Ca3S2Se (P-6m2) by PBEsol => low-frequency dielectric constant 11.9
diniobium pentoxide (No. 59), +2% axial strain in the [001] direction by PBEsol => min. optical phonon freq. at Γ (imag. as negative) 39.04 cm⁻¹
ZrSiC<sub>2</sub> (No. 186) by r²SCAN+rVV10 => m<sub>e</sub>* 0.49 m_0
K3NaS2O8 (P-3m1), at 2.5 GPa by PBE (remark: doubtful) => m<sub>h</sub>* (harmonic average over directions) 4.120 m_0
FeCoPtNi (No. 47), +0.8% axial strain in the [001] direction by PBE => near-Fermi-level density of states (DOS, window half-width ≈ 0.2 eV) 0.671 states/eV per atom, spin polarization around the Fermi energy -39.77 %, maximum local spin moment 2.891 μ_B
zirconium boride (No. 191), cell parameters taken from TaB<sub>2</sub> by PBEsol => stiffness matrix element C33 652.1 GPa, stiffness matrix element C44 372.4 GPa, polycrystalline Poisson's ratio ν (Hill average) 0.174, longitudinal wave speed c<sub>L</sub> in a polycrystal 10.73 km/s, polycrystalline transverse sound velocity 6.742 km/s, θ<sub>D</sub> from the mean sound velocity 1061 K; vs measured: unstrained ZrB2 (AlB2 type, P6/mmm): Poisson's ratio 0.144; unstrained ZrB2 (P6/mmm): C33 436.1 GPa (single crystal, 300 K), C44 247.5 GPa (single crystal, 300 K), Debye temperature 585 K
Co<sub>3</sub>Ni<sub>2</sub>Si<sub>10</sub> (No. 12), +2% axial strain in the [001] direction by PBEsol => near-Fermi-level density of states (DOS, window half-width ≈ 0.4 eV) 0.221 states/eV per atom, strain energy E<sub>s</sub> 4.345 meV/atom, uniaxial stress σ (positive in tension) 5.302 GPa
Hf4AuAgAl6 (C2/m) by PBEsol => ΔH<sub>f</sub> -0.48 eV per atom
ZnAl<sub>2</sub>HfO<sub>6</sub> (No. 164) by PBE+D3(BJ) => calculated minimum vertical band gap 1.206 eV
potassium metatantalate (No. 221) by PBEsol => ΔH<sub>f</sub> -2.76 eV per atom; vs measured: formation enthalpy -1408 kJ/mol (perovskite, powder, calorimetry)
Sb<sub>2</sub>STe<sub>2</sub> (No. 160), (0001) in-plane biaxial strain of +0.5% by PBE+D3(BJ) (remark: without LO-TO splitting) => top zone-centre optical mode 207 cm⁻¹
AlGaHfMoO<sub>8</sub> (No. 8), (010) plane strained biaxially by +2.4%, remaining dimensions unchanged by r2SCAN (remark: doubtful) => m<sub>h</sub>* (harmonic average over directions) 6.711 m_0
Co<sub>3</sub>Pd<sub>4</sub>Sn<sub>4</sub> (No. 156) by SevenNet-0 (machine-learned potential) => mean atomic volume 16.7 A^3/atom
Ba<sub>5</sub>ZrV<sub>4</sub>O<sub>15</sub> (No. 1) by PBE+U => a 5.728 Å, length of lattice vector b 5.728 Å, c-axis lattice parameter 12.16 Å
MgGe<sub>3</sub>Zn<sub>2</sub>O<sub>6</sub> (No. 156), cell parameters taken from MgSn<sub>3</sub>Zn<sub>2</sub>O<sub>6</sub> by rVV10 => calculated band gap E<sub>g</sub> 0.96 eV
D022 niobium trialuminide, at a pressure of 3 GPa by PBE => a 3.824 Å, c-axis lattice parameter 8.565 Å, ρ 4.609 g cm⁻³, average nearest-neighbor distance 2.704 Å, d<sub>min</sub>(Al–first shell) 2.704 Å, maximum distance from Al to its first-shell neighbors 2.871 Å; vs measured: NbAl3 (D022, I4/mmm) at ambient pressure: a = 3.844, c = 8.605 Å; NbAl3 (tetragonal, I4/mmm) at ambient pressure: density 4.46 g/cm³ (theoretical density)
Hg2AsBr (R3m) by revPBE => near-Fermi-level density of states (DOS, window half-width ≈ 0.2 eV) 0.139 states/eV per atom
B2 caesium chloride, at a pressure of 1.5 GPa by PBEsol => mean atomic volume 31.5 A^3/atom; vs measured: CsCl (Pm-3m) at ambient pressure: volume 34.84 Å³/atom (diffraction)
In4Se3S (R3m), at 1 GPa by r²SCAN+D3(BJ) => m<sub>e</sub>* 0.10 m_0
TaMoS<sub>3</sub>Se (No. 156) by PBE+D3(BJ) => mean atomic volume 18.7 A^3/atom
EuBi<sub>3</sub> (No. 123), (001) in-plane biaxial strain of +1.5% by PBEsol => near-Fermi-level density of states (DOS, window half-width ≈ 0.4 eV) 1.137 states/eV per atom, maximum local spin moment 6.801 μ_B
NaSr<sub>2</sub>MnAs<sub>3</sub> (No. 8) by PBE => ΔH<sub>f</sub> -0.74 eV per atom
TiMo3CN3 (P3m1), +1.6% biaxial strain in the (0001) plane by LDA => near-Fermi-level density of states (DOS, window half-width ≈ 0.2 eV) 0.322 states/eV per atom, strain energy E<sub>s</sub> 11.34 meV/atom, average in-plane stress (σ<sub>xx</sub> + σ<sub>yy</sub>)/2 (tensile > 0) 11.60 GPa
bismuth iron oxide (No. 160) by revPBE (remark: doubtful: it includes the strain energy of another functional's geometry) => energy relative to the C2/m phase 26.66 meV/atom
zinc-blende lead monotelluride by PBE => ΔH<sub>f</sub> -0.21 eV per atom; vs measured: PbTe (Fm-3m): formation enthalpy -70.7 kJ/mol (298 K)
indium monoarsenide, (111) in-plane biaxial strain of +1.2% by PBEsol => a 6.125 Å, ρ 5.487 g cm⁻³, average nearest-neighbor distance 2.641 Å, d<sub>min</sub>(In–first shell) 2.641 Å, maximum distance from In to its first-shell neighbors 2.656 Å, strain perpendicular to the (111) plane -0.768 %; vs measured: unstrained InAs (F-43m): a = 6.06 Å (300 K); unstrained InAs (cubic, F-43m): density 5.67 g/cm³ (298 K)
BaZn<sub>2</sub>CTe (No. 156) by PET-MAD-S 1.6 (machine-learned potential) => K<sub>0</sub> 56 GPa
θ-dinickel silicide (No. 194) by r2SCAN => mean atomic volume 10.7 A^3/atom; vs measured: volume 10.51 Å³/atom (diffraction)
RuGa (No. 221), cell parameters taken from RuSi by PBEsol (remark: without LO-TO splitting) => top zone-centre optical mode 269 cm⁻¹
ordered InSe<sub>0.5</sub>S<sub>0.5</sub> (No. 187), -1% axial strain in the [11-20] direction by PBE+D3(BJ) => strain energy E<sub>s</sub> 0.537 meV/atom, uniaxial stress σ (positive in tension) -0.602 GPa
Pd<sub>2</sub>Mg<sub>3</sub> (No. 164) by LAK (remark: doubtful: it includes the strain energy of another functional's geometry) => ΔH<sub>f</sub> -0.44 eV per atom
Hf2CoRu3Si4 (C222) by PBE => mean atomic volume 15.0 A^3/atom